Simulation summary

Within PET-MAD-S 1.6 (machine-learned potential), AlB4N5 (I-4m2) (ε_[110] = -1%, uniaxial) is found to have a mean atomic volume of 6.6 Å3/atom. Within LDA, BiTeF (P3m1) (remark: doubtful: it relaxed to a cell whose proportions differ from the given one's by over 8%) is found to have a mean atomic volume of 23.0 Å3/atom. Mo2TiSi2C5 (P3m1) was studied in PBEsol, where its mean atomic volume equals 11.7 Å3/atom. As measured, BeO (P63mc) has a volume of 6.90 Å³/atom (diffraction). wurtzite BeO (P6_3mc) was studied in PBEsol+D3, where its mean atomic volume equals 6.9 Å3/atom. ordered GaAs0.75Sb0.25 (P-4m2) was studied in r2SCAN, where its mean atomic volume equals 24.2 Å3/atom. In experiments on NaO3 (Imm2) at ambient pressure, the volume is 13.33 Å³/atom (diffraction). NaO3 (P2_1) (pressure: 5 GPa) was studied in HSE06 (remark: doubtful: the cell's symmetry or starting geometry may have kept it from a lower structure), where its mean atomic volume equals 11.4 Å3/atom. SnZnHfSc (P4mm) was studied in rev-vdW-DF2, where its mean atomic volume equals 19.9 Å3/atom. Within SevenNet-l3i5 (machine-learned potential), ordered CdS0.6Se0.4 (I-4m2) (ε_[001] = -1%, uniaxial) is found to have a mean atomic volume of 27.6 Å3/atom.